| crystal | space group | case | measured | theory | remark | result |
|---|---|---|---|---|---|---|
| PbSnO₂ | P4mm, No. 99 | [001] axis strained uniaxially by +1% | - | PBE+D3(BJ) | doubtful | hole effective mass mh* harmonically averaged over directions 2.145 m_0 |
| rutile SnO₂ | P4₂/mnm, No. 136 | - | shear modulus = 101.7 GPa, Young's modulus = 233 GPa, C11 = 261.7 GPa (cassiterite (rutile structure), 298 K), C12 = 177.2 GPa (cassiterite (rutile structure), 298 K) | GGA-PBE | - | hole effective mass mh* harmonically averaged over directions 1.467 m_0; arithmetic mean of the Voigt and Reuss shear moduli 84.01 GPa; isotropic Young's modulus in the Voigt–Reuss–Hill (VRH) scheme 216.6 GPa; C11 208.8 GPa; C12 139.8 GPa |
| Sr₂HfSnSe₆ | P4/mmm, No. 123 | P = 2.5 GPa | - | GGA-PBEsol | - | density of electronic states g(E) within roughly 0.2 eV on either side of the Fermi level 0.350 states/eV per atom |
| Ce2AsN2 | I4/mmm | at 2 GPa | - | r²SCAN | doubtful | density of electronic states g(E) within roughly 0.2 eV on either side of the Fermi level 0.445 states/eV per atom |
| MnFe₂Pd₄Ni₅ | Pmm2, No. 25 | - | - | SevenNet-l3i5 (machine-learned potential) | - | bulk modulus 192 GPa |
| Ag | - | - | C44 = 46.1 GPa (fcc, 298 K), Poisson's ratio = 0.354 (from Voigt-averaged single-crystal constants), longitudinal speed of sound = 3600 m/s (typical value), transverse speed of sound = 1690 m/s (fcc), Debye temperature = 215 K (representative value) | WC | - | C44 60.34 GPa; νH 0.363; polycrystalline longitudinal elastic wave velocity vl 4.018 km/s; polycrystalline shear wave velocity 1.863 km/s; Debye temperature from elastic constants 243.6 K |
| NbTaCSi | R3m, No. 160 | P = 10 GPa | - | LDA | - | density of electronic states g(E) within roughly 0.2 eV on either side of the Fermi level 0.651 states/eV per atom; mean magnitude of the group velocity on the Fermi surface 4.970 10⁵ m/s |
| Si₂CGe | P3m1, No. 156 | P = 4 GPa | - | GFN1-xTB (tight binding) | - | density of electronic states g(E) within roughly 0.4 eV on either side of the Fermi level 0.280 states/eV per atom |
| tetragonal K₂SnBr₆ | - | +2.4% (001) biaxial strain, out-of-plane dimension fixed | - | MACE-MPA-0 (machine-learned potential) | - | E(ε) − E(0) 2.111 meV atom⁻¹; average in-plane stress (σxx + σyy)/2 (tensile > 0) 0.327 GPa |
| B₂NP | P6̄m2, No. 187 | P = 3 GPa | - | PBE+D3(BJ) | - | conduction-band effective mass 0.09 m_0 |
| Fe₃SO₆ | R3, No. 146 | P = 15 GPa | - | rSCAN | doubtful: the smearing may have much effect on the result | net spin moment 0.4 μ_B/atom |
| Ta2ZnSn | Pmmm | -0.8% biaxial strain in the (001) plane | - | GGA-PBE | - | density of electronic states g(E) within roughly 0.2 eV on either side of the Fermi level 0.536 states/eV per atom; E(ε) − E(0) 2.343 meV atom⁻¹; average in-plane stress (σxx + σyy)/2 (tensile > 0) -2.559 GPa |
| BaHfPt₂ | Amm2, No. 38 | - | - | SCAN | - | density of electronic states g(E) within roughly 0.2 eV on either side of the Fermi level 0.705 states/eV per atom; mean magnitude of the group velocity on the Fermi surface 3.295 10⁵ m/s |
| MgCr₄O₈ | F4̄3m, No. 216 | NM calculation | - | LAK | doubtful: it includes the strain energy of another functional's geometry | energy relative to the FM-initialized state 1509 meV per Cr atom |
| L10 NiFe | - | [100] axis strained uniaxially by +1.5% | unstrained Fe0.5Ni0.5 (alloy, Fm-3m): saturation moment per atom = 1.69 μB (experimental value quoted from Swartzendruber et al.) | TPSS | - | net spin moment 1.6 μ_B/atom |
| ZnTe | - | - | highest zone-centre phonon = 176.8 cm⁻¹ (inelastic neutron scattering at room temperature) | r²SCAN | without LO-TO splitting | highest-frequency Γ mode without LO–TO splitting 177 cm⁻¹ |
| LaYAl₂O₆ | Imm2, No. 44 | - | - | r²SCAN | - | lattice constant a 5.300 Å; b lattice parameter 7.486 Å; length of lattice vector c 5.321 Å; density 5.942 g/cm^3; ⟨dNN⟩ 1.984 Å |
| Zn₄S₂SeTe | P3m1, No. 156 | - | - | PBE+D3 | doubtful: it includes the strain energy of another functional's geometry | E_form -0.7 eV/atom |
| Si₃P₄ | P6₃/m, No. 176 | - | - | PET-OMat-S (machine-learned potential) | - | mean atomic volume 22 A^3/atom |
| CsRbCa₂Cl₆ | P4/mmm, No. 123 | - | - | PET-OMat-S (machine-learned potential) | - | bulk modulus 24 GPa |
| Ru | - | +2% equibiaxial strain in (0001) | - | GGA-PBEsol | - | strain component in the direction normal to (0001) -1.115 % |
| Co₅Pd | Amm2, No. 38 | - | - | GGA-PBEsol | - | net spin moment 1.4 μ_B/atom |
| Mo₂RuCuAl₈ | Pmm2, No. 25 | +2% equibiaxial strain in (001) | - | r²SCAN | - | lattice constant a 2.837 Å; b lattice parameter 4.463 Å; length of lattice vector c 17.32 Å; density 4.335 g/cm^3; ⟨dNN⟩ 2.589 Å; minimum first-shell distance around Ru 2.489 Å |
| SrCo₅In | R3̄m, No. 166 | - | - | GGA-PBE | - | maximum local spin moment 1.720 μB |